{"formula": "WO3", "sg": "P4/nmm", "case": "Nb substituting for W, 12.5% Nb", "xc": "rSCAN", "calculated widest gap in the density of states around E_F [eV]": 0.903, "calculated E_LUMO − E_HOMO [eV]": 0.000, "measured": "undoped WO3 (P21/c): band gap = 2.75 eV (crystalline)"}
{"formula": "GaAl5As6", "sg": "P3m1", "xc": "HSE06", "calculated widest gap in the density of states around E_F [eV]": 2.046, "calculated E_LUMO − E_HOMO [eV]": 2.046}
{"formula": "Cd4Zn4SeTe7", "sg": "Pm", "xc": "PBE", "calculated widest gap in the density of states around E_F [eV]": 0.622, "calculated E_LUMO − E_HOMO [eV]": 0.622}
{"formula": "InGaZnO4", "sg": "Imma", "case": "neutral oxygen vacancy (VO) (next to 2 Ga, 1 In and 1 Zn), 28 atoms per supercell", "xc": "HSE06", "calculated widest gap in the density of states around E_F [eV]": 2.412, "calculated E_LUMO − E_HOMO [eV]": 2.412, "measured": "undoped InGaZnO4 (R-3m): band gap = 3.27 eV (powder, optical gap)"}
{"formula": "ordered Sn0.125Si0.875C", "sg": "Cm", "xc": "LDA", "calculated widest gap in the density of states around E_F [eV]": 1.594, "calculated E_LUMO − E_HOMO [eV]": 1.594}
{"formula": "In2Ga6TeSe7", "sg": "P3m1", "xc": "PBE+D3(BJ)", "calculated widest gap in the density of states around E_F [eV]": 0.428, "calculated E_LUMO − E_HOMO [eV]": 0.428}
{"formula": "In2PAs", "sg": "P-4m2", "case": "neutral P vacancy, 32-atom cell", "xc": "BLYP+D3(BJ)", "calculated widest gap in the density of states around E_F [eV]": 0.515, "calculated E_LUMO − E_HOMO [eV]": 0.000}
{"formula": "6H-ZnS", "case": "neutral zinc vacancy (VZn) (site 2 of 3), 36 atoms per supercell", "xc": "LDA", "calculated widest gap in the density of states around E_F [eV]": 1.920, "calculated E_LUMO − E_HOMO [eV]": 0.000, "measured": "undoped ZnS (6H, P63mc): band gap = 3.84 eV"}
{"formula": "AlSb", "sg": "Cmc21", "case": "ε_biaxial = +0.5%, strain plane (11-20)", "xc": "PBEsol", "calculated widest gap in the density of states around E_F [eV]": 0.944, "calculated E_LUMO − E_HOMO [eV]": 0.944, "measured": "unstrained AlSb (zincblende, F-43m): band gap = 1.63 eV"}
{"formula": "MoSeS", "sg": "P-3m1", "case": "tungsten-for-molybdenum substitution (WMo) (next to 6 S), 1/12 substitution", "xc": "PBE0@PBE", "calculated widest gap in the density of states around E_F [eV]": 1.799, "calculated E_LUMO − E_HOMO [eV]": 1.799, "measured": "MoSeS (P3m1): band gap = 1.96 eV (film, 1 layer, 13 K, scanning tunnelling spectroscopy)"}
{"formula": "ordered GeS0.5Te0.5", "sg": "Cm", "xc": "AM05", "calculated widest gap in the density of states around E_F [eV]": 0.416, "calculated E_LUMO − E_HOMO [eV]": 0.416}
{"formula": "ordered W0.5Mo0.5S0.5Se1.5", "sg": "P3m1", "xc": "HSE06", "calculated widest gap in the density of states around E_F [eV]": 1.117, "calculated E_LUMO − E_HOMO [eV]": 1.117}
{"formula": "β-quartz BeF2", "case": "boron-for-beryllium substitution (BBe), 1/9 substitution", "xc": "PBEsol+D3(BJ)", "calculated widest gap in the density of states around E_F [eV]": 7.803, "calculated E_LUMO − E_HOMO [eV]": 0.000}
{"formula": "SnS2", "sg": "I41/amd", "xc": "PBEsol", "calculated widest gap in the density of states around E_F [eV]": 0.980, "calculated E_LUMO − E_HOMO [eV]": 0.980, "measured": "SnS2 (2H polytype, hexagonal layered, P-3m1): band gap = 2.25 eV (single crystal, 300 K, FTIR optical absorption)"}
{"formula": "AgHF2", "sg": "R-3m", "case": "chlorine-for-fluorine substitution (ClF), 1/16 substitution", "xc": "HSE06@PBE", "calculated widest gap in the density of states around E_F [eV]": 3.482, "calculated E_LUMO − E_HOMO [eV]": 3.482}
{"formula": "wurtzite ZnO", "xc": "HSE06@PBE", "calculated widest gap in the density of states around E_F [eV]": 2.573, "calculated E_LUMO − E_HOMO [eV]": 2.573, "measured": "band gap = 3.4 eV (298 K)"}